First-principles data

InBr3 (indium(III) bromide) in No. 12
functional: RPBE
theoretical least direct gap: 2.67 eV

IrS2 (iridium disulfide) in No. 62, r2SCAN-optimized structure
functional: LC-ωPBE
theoretical least direct gap: 5.58 eV
observed: optical gap 0.9 eV (300 K, direct)

RbAuCl4 in C2/c, on the r2SCAN+rVV10 structure
functional: r2SCANh
theoretical least direct gap: 2.92 eV

CdSb-type zinc monoarsenide, r2SCAN-optimized structure
functional: G0W0@HSE06
theoretical least direct gap: 1.45 eV

KInS2 in No. 15, at the r2SCAN+rVV10 geometry
functional: G0W0@r2SCAN
theoretical least direct gap: 3.91 eV

Cu3CdTi4O12 in Im-3
functional: BLYP
theoretical least direct gap: 0.60 eV

half-Heusler DyNiSb
functional: r2SCAN+D4
remark: 4f levels left out
theoretical least direct gap: 1.34 eV

YLF (YLF)
functional: revPBE
theoretical least direct gap: 8.04 eV
observed: band gap 10.48 eV

La10OSe14 in No. 142, at the r2SCAN+rVV10 geometry
functional: r2SCANh
theoretical least direct gap: 2.45 eV

marcasite iron ditelluride
functional: MS2
theoretical least direct gap: 0.99 eV

KAg2SbS4 in No. 121
functional: B3LYP
theoretical least direct gap: 2.43 eV

ErBiW2O9 in No. 62
functional: r2SCAN, corrected for spin-orbit coupling
remark: 4f levels left out
theoretical least direct gap: 3.41 eV

ZnAs2 in P21/c, on the r2SCAN structure
functional: mBJ
theoretical least direct gap: 0.80 eV
observed: band gap 0.92 eV

ZnCr2Se4 in No. 227
functional: GGA-PBEsol
theoretical least direct gap: 0.60 eV
observed: band gap 1.28 eV (cubic normal spinel, single crystal, 300 K, optical)

Rb2Cu2TiS4 in No. 132, r2SCAN-optimized structure
functional: HISS
theoretical least direct gap: 3.40 eV

ammonium chloride phase III
functional: LDA
theoretical least direct gap: 5.30 eV